hexagonal Laves phase YOs$_{2}$ was studied in rVV10, where its volume equals 18.6 Å³/atom. Within HSE06+D3, SbSeI (space group #62) (remark: the highest polar mode's) is found to have a TO phonon at Γ of 224 cm⁻¹. ilmenite NaBiO$_{3}$ (space group #148) was studied in SCAN, where its energy of formation equals -1.19 eV/atom. Measurements on HgSe (F-43m) find a C44 of 22 GPa (cubic). Within SCAN, zinc-blende HgSe (space group #216) is found to have an elastic constant C33 of 62.0 GPa, an elastic constant C44 of 21.4 GPa and an elastic constant C66 of 21.4 GPa. Experimentally, Ce2O3 (P321) has a volume of 15.80 Å³/atom (diffraction). Within r2SCAN, Ce2O3 (space group P-3m1) is found to have a volume of 15.7 Å³/atom. Experimentally, CrBr3 (R-3) has a highest zone-centre phonon of 278 cm⁻¹ (rhombohedral BiI3 type, single crystal, Raman spectroscopy). Within PBE+U, rhombohedral CrBr$_{3}$ (remark: without LO-TO splitting) is found to have a top optical phonon of 290 cm-1. ReO3-type ScF$_{3}$ was studied in vdW-DF-cx, where its elastic constant C33 equals 244 GPa, its elastic constant C44 equals 18.7 GPa and its elastic constant C66 equals 18.7 GPa. In experiments on NaClO3 (P213), the formation enthalpy is -86.7 kcal/mol, or -0.752 eV/atom. cubic NaClO$_{3}$ was studied in HSEsol, where its energy of formation equals -0.71 eV/atom. Measurements on Fe3Si (Fm-3m) find a Debye temperature of 437 K (calorimetric). Fe$_{3}$Si (space group #225) was studied in vdW-DF-cx, where its longitudinal speed of sound equals 7.04 km/s, its transverse speed of sound equals 3.77 km/s and its Debye temperature equals 561 K. Measurements on BaFeSi4O10 (P4/ncc) find a volume of 14.19 Å³/atom (diffraction). gillespite (BaFeSi$_{4}$O$_{10}$) was studied in RPBE, where its volume equals 15.3 Å³/atom. When CrTe2 (P-3m1) is measured, a = 3.79, c = 6.1 Å (1T, quoted from earlier experiment). Within optB86b-vdW, 1T-CrTe$_{2}$ is found to have a lattice constant a of 3.800 Å and a lattice constant c of 6.069 Å. In experiments on CsPbI3 (Pnma), the volume is 44.51 Å³/atom (295 K, diffraction). γ-CsPbI$_{3}$ (space group #62) was studied in PBE, where its volume equals 50.3 Å³/atom. When LaN (Fm-3m) is measured, the volume is 18.50 Å³/atom (diffraction). rock-salt LaN (space group #225) was studied in PBE, where its volume equals 18.7 Å³/atom. Within PBE+D3, FeGe(OH)$_{6}$ (space group #1) (remark: D3 may have made this false) is found to have a spin moment of Fe of 3.41 μB. Experimentally, NaAsS2 (P21/c) has a volume of 23.00 Å³/atom (diffraction). Within revPBE, NaAsS2 (space group P21/c) (remark: it relaxed far from the starting structure) is found to have a volume of 27.0 Å³/atom. When YRh2 (Fd-3m) is measured, a = 7.488 Å (C15 Cu2Mg type). cubic Laves phase YRh$_{2}$ was studied in r2SCAN+rVV10, where its lattice constant a equals 7.472 Å.